First-principles data

Cd5S3Te2 (space group Cm), Br on the Te site (BrTe), 1 out of 6 by HSE06 -> computed widest DOS gap near the Fermi level EF 1.130 eV, computed HOMO-LUMO energy gap ΔEHL 0.000 eV [lab value: CdS0.6Te0.4 (alloy): optical gap = 1.54 eV (film, direct allowed transition, Tauc plot)]
K2NaAlP2 (space group Ibam), Sr on the K site (SrK), 1 out of 8 by LDA -> computed widest DOS gap near the Fermi level EF 1.264 eV, computed HOMO-LUMO energy gap ΔEHL 0.000 eV
Cd3Se2Te (space group P31m) by HSE06 -> computed widest DOS gap near the Fermi level EF 1.300 eV, computed HOMO-LUMO energy gap ΔEHL 1.300 eV
Pb2CdS3 (space group Immm) by HSE06 -> computed widest DOS gap near the Fermi level EF 1.186 eV, computed HOMO-LUMO energy gap ΔEHL 1.186 eV
BaBOF3 (space group P21/c), H on the F site (HF) (site 2 of 3), 1 out of 24 by HSE06 -> computed widest DOS gap near the Fermi level EF 6.670 eV, computed HOMO-LUMO energy gap ΔEHL 6.670 eV
MgZn7S7Se (space group P3m1), N on the S site (NS) (site 6 of 7), 1 out of 21 by r²SCAN+D3(BJ)-ATM -> computed widest DOS gap near the Fermi level EF 2.291 eV, computed HOMO-LUMO energy gap ΔEHL 0.000 eV
stannite Cu2HgGeS4 (space group I-42m), Pd on the Cu site (PdCu), 1 out of 8 by HSE06 -> computed widest DOS gap near the Fermi level EF 0.262 eV, computed HOMO-LUMO energy gap ΔEHL 0.000 eV [lab value: undoped Cu2HgGeS4 (high-temperature orthorhombic, Pmn21): band gap = 1.6 eV]
CsRbTe (space group F-43m) by LDA -> computed widest DOS gap near the Fermi level EF 1.736 eV, computed HOMO-LUMO energy gap ΔEHL 1.736 eV
hexagonal La2O3 (space group P-3m1) by DD-RSH-CAM -> computed widest DOS gap near the Fermi level EF 6.239 eV, computed HOMO-LUMO energy gap ΔEHL 6.239 eV [lab value: band gap = 5.7 eV]
gamma-GaSe, In on the Se site (InSe) (site 2 of 2), 1 out of 14 by r²SCAN -> computed widest DOS gap near the Fermi level EF 0.220 eV, computed HOMO-LUMO energy gap ΔEHL 0.000 eV [lab value: undoped GaSe (R3m): band gap = 2.0 eV]
Sr2CaPbSe4 (space group P2/m), neutral Ca-on-Pb antisite, 32-atom cell by HSE06 -> computed widest DOS gap near the Fermi level EF 3.108 eV, computed HOMO-LUMO energy gap ΔEHL 3.108 eV
Al6As5Sb (space group P3m1), Ti on the Al site (TiAl) (site 6 of 6), 1 out of 24 by HSE03 (remark: doubtful) -> computed widest DOS gap near the Fermi level EF 0.803 eV
monazite-type LaAsO4 (space group P21/c), Ge substituting for As, 1 in 4 by DD-PBE0 -> computed widest DOS gap near the Fermi level EF 3.911 eV, computed HOMO-LUMO energy gap ΔEHL 3.439 eV, net μ_spin per cell 1 μB, maximum site-projected spin moment 0.767 μB
Ag2CdSnS2Se2 (space group C2), Br substituting for Se, 1 in 8 by HSE06 (remark: doubtful) -> computed widest DOS gap near the Fermi level EF 0.546 eV
Sr2ScTaO6 (space group C2/m), Ca on the Sr site (CaSr), 1 out of 6 by HSE06 -> computed widest DOS gap near the Fermi level EF 5.098 eV, computed HOMO-LUMO energy gap ΔEHL 5.098 eV
BaHfV2O8 (space group P-3m1) by HSE06 -> computed widest DOS gap near the Fermi level EF 4.784 eV, computed HOMO-LUMO energy gap ΔEHL 4.784 eV
Sn2F3Cl (space group P213) by rMS-RPBEl -> computed widest DOS gap near the Fermi level EF 3.900 eV, computed HOMO-LUMO energy gap ΔEHL 3.900 eV
K2AuBi (space group Cmcm), Si on the Bi site (SiBi), 1 out of 8 by PBEsol (remark: doubtful) -> computed widest DOS gap near the Fermi level EF 0.480 eV
wurtzite CdS (space group P63mc), Te substituting for Cd, 1 in 24 by r²SCAN0 -> computed widest DOS gap near the Fermi level EF 2.290 eV, computed HOMO-LUMO energy gap ΔEHL 2.290 eV [lab value: undoped CdS (P63mc): band gap = 2.42 eV (bulk)]
BaScAuS3 (space group Cmcm), Ag on the Au site (AgAu), 1 out of 6 by mBEEF -> computed widest DOS gap near the Fermi level EF 1.877 eV, computed HOMO-LUMO energy gap ΔEHL 1.877 eV
vesignieite (BaH2Cu3V2O10) (space group C2/m) by r²SCAN+D3(BJ)-ATM (remark: not the ground state) -> computed widest DOS gap near the Fermi level EF 0.881 eV, computed HOMO-LUMO energy gap ΔEHL 0.606 eV
Al2B5N7 (space group C2) by PBEsol -> computed widest DOS gap near the Fermi level EF 3.496 eV, computed HOMO-LUMO energy gap ΔEHL 3.496 eV
W2SSeTe2 (space group P3m1) by r²SCAN+rVV10 -> computed widest DOS gap near the Fermi level EF 0.595 eV, computed HOMO-LUMO energy gap ΔEHL 0.595 eV
Pt4S3Se5, 2D sheet by r²SCAN -> computed widest DOS gap near the Fermi level EF 1.627 eV, computed HOMO-LUMO energy gap ΔEHL 1.627 eV